First-principles data

Task: estimate the DFT-PBEsol result for AgGaSe2 (silver gallium diselenide) (P3m1, No. 156).
Answer: enthalpy of formation -0.3 eV per atom
In experiments on AgGaSe2 (I-42d), the formation enthalpy is -239.4 kJ/mol, or -0.6203 eV/atom (298 K, EMF).

Q: What does HSE06+D3 give for WSSe (P3m1) (+1.5% biaxial strain in the (0001) plane, other dimensions held)?
A: The me* is 0.35 mₑ.

Task: estimate the hybrid DFT (HSE06) result for Ti3Au3Zn3Al2Ga (P-1, No. 2) (P-1-ordered, unlike-pair fraction 56%) (remark: doubtful: it includes the strain energy of another functional's geometry).
Answer: E_rel (reference: P-1 ordering, 67% unlike pairs) -0.882 meV/atom

Q: What does PET-OMat-S (machine-learned potential) give for In2SnF6 (C2/m)?
A: The lowest q = 0 optical phonon frequency ν_opt (minus sign if imaginary) is 38.52 1/cm.

Q: What does vdW-DF2 give for GaAs3Sb4Se4Te8 (Pm, No. 6) (remark: doubtful: so small a gap may close between the k-points)?
A: The calculated bandgap is 0.1 eV.

Q: What does PET-OMat-S+D3(BJ) (machine-learned potential) give for C4H8Cl2N8Zn (P21/c, No. 14)?
A: The average volume per atom is 12 Å³ per atom.
Experimentally, it has a volume of 12.12 Å³/atom (293 K, diffraction).

Q: What does DFT-PBEsol give for La3PtGa5 (P-62m, No. 189)?
A: The enthalpy of formation is -0.7 eV per atom.

Task: estimate the GW (G0W0 from r2SCAN) result for CBr2Se4 (Pna21, No. 33).
Answer: calculated bandgap 2.7 eV

Task: estimate the DFT-PBEsol result for WRh2Al (P4/mmm, No. 123) (biaxially strained by +1% in the (100) plane).
Answer: N(E) within ~0.2 eV of EF 0.336 states/eV per atom, Fermi-surface average of vF 5.698 10⁵ m/s, energy relative to the unstrained structure 4.285 meV/atom and average in-plane normal stress (+ tensile, − compressive) 5.025 GPa

Task: estimate the DFT-PBEsol result for ordered Ga0.25Al0.75P (P-43m, No. 215).
Answer: static k value 11

Q: What does DFT (r2SCAN) give for Cu2NiAl3 (P4/mmm, No. 123)?
A: The average volume per atom is 12 Å³ per atom.

Task: estimate the r2SCAN+D3(BJ) result for C6H4ClNO2 (P-1, No. 2) (at p = 3 GPa) (remark: doubtful: the cell isn't fully relaxed).
Answer: me* 1.14 mₑ

Q: What does DFT (r2SCAN) give for CaFeSb2 (P4/nmm, No. 129) (at p = 3 GPa)?
A: The magnetic moment is 0.0 μ_B/atom.

Task: estimate the MACE-MPA-0 (machine-learned potential) result for HfTaAl (P63/mmc) (remark: without LO-TO splitting).
Answer: highest optical phonon frequency at Γ 324 1/cm

Task: estimate the WC result for CrCo3Sb4 (P-3m1) (spins up-up-down).
Answer: magnetic moment 0.1 μ_B/atom

Task: estimate the LDA+SOC result for YFeI (P-3m1, No. 164).
Answer: N(E) within ~0.2 eV of EF 0.641 states/eV per atom, maximum local spin moment 1.106 Bohr magnetons and largest absolute orbital contribution to an atom's magnetic moment 0.012 Bohr magnetons